{"compound": "Ba2BiMgSe5", "space_group": "Cmc21", "method": "r²SCAN+rVV10", "ρλ along the worst axis [×10⁻¹⁶ Ω m²]": 90.5}
{"compound": "VWAsP", "space_group": "Pmn2_1", "method": "r²SCAN", "formation energy from the elements [eV/atom]": -0.48}
{"compound": "SrCa2Pd", "space_group": "Pnma", "method": "r²SCAN", "intraband plasma frequency [eV]": 2.26, "r.m.s. Fermi speed [×10⁵ m/s]": 3.77, "ρ_0λ product [×10⁻¹⁶ Ω m²]": 38.3, "plasma frequency along the direction where it is lowest [eV]": 1.85, "highest plasma frequency ω_p in any direction [eV]": 2.70, "ρ × λ (best axis) [×10⁻¹⁶ Ω m²]": 27.4}
{"compound": "PmRhH6", "space_group": "R-3m", "method": "r²SCAN", "basal-plane hole effective mass [mₑ]": 0.38, "hole effective mass along the c axis [mₑ]": 0.28}
{"compound": "Ti4Fe3Cu", "space_group": "P4/mmm", "method": "r²SCAN", "optical dielectric constant (real part, 633 nm)": 4.6, "absorptive part ε_2 of the complex permittivity for 633 nm light": 21}
{"compound": "Cs2CuVCl6", "space_group": "P-3m1", "method": "HSE", "calculated minimum direct band gap [eV]": 1.79}
{"compound": "CaSn(SO4)2", "space_group": "P-3m1", "method": "r²SCAN shifted to the HSE06 gap", "direct absorption onset at α = 1 μm⁻¹ [eV]": 4.86, "calculated excess of the optical onset over the energy gap [eV]": 0.04, "direct absorption onset at α = 10 μm⁻¹ [eV]": 4.90, "coefficient of direct absorption for 589 nm light [per μm]": 0.00, "photovoltaic efficiency limit of a 0.5 μm film from direct optical transitions [%]": 0.0}
{"compound": "Ag2AlF5", "space_group": "Cmcm", "method": "r²SCAN shifted to the HSE06 gap", "refractive index n (λ → ∞)": 1.56, "high-frequency dielectric constant": 2.43, "RI at 589 nm": 1.58, "static electronic birefringence": 0.060, "birefringence Δn at 589 nm": 0.071, "constringence": 39}
{"compound": "Rb2ZnO2", "space_group": "P2_1/c", "method": "HSE", "calculated bandgap energy [eV]": 2.95}
{"compound": "Pd7O8", "space_group": "Pm-3", "method": "r²SCAN", "intraband plasma frequency [eV]": 2.37, "r.m.s. Fermi speed [×10⁵ m/s]": 2.91, "ρ_0λ product [×10⁻¹⁶ Ω m²]": 27.4, "current spin polarization [%]": -31}
{"compound": "Y2Zr3Ni4", "space_group": "P2_1/c", "method": "r²SCAN", "DOS at the Fermi level [per eV per atom]": 0.86}
{"compound": "NiAs-type IrSn", "space_group": "P63/mmc", "method": "r²SCAN", "volume per atom [Å³/atom]": 19.4, "expt.": "volume = 19.05 Å³/atom (diffraction)"}
{"compound": "La2PdAg2", "space_group": "Amm2", "method": "r²SCAN", "DOS at the Fermi level [per eV per atom]": 0.60}
{"compound": "Cu2InGaS4", "space_group": "I-42m", "method": "GW (G0W0 from r²SCAN)", "quasiparticle residue at the top of the valence band": 0.70, "QP renormalization factor Z_CBM": 0.78}
{"compound": "BaCaSb", "space_group": "P4/nmm", "method": "r²SCAN+rVV10", "density of states at the Fermi level with spin-orbit coupling [per eV per atom]": 0.36}
{"compound": "Li3Sc3HfS8", "space_group": "R-3m", "method": "r²SCAN", "energy separation ΔE to the next valence band [eV]": 0.00}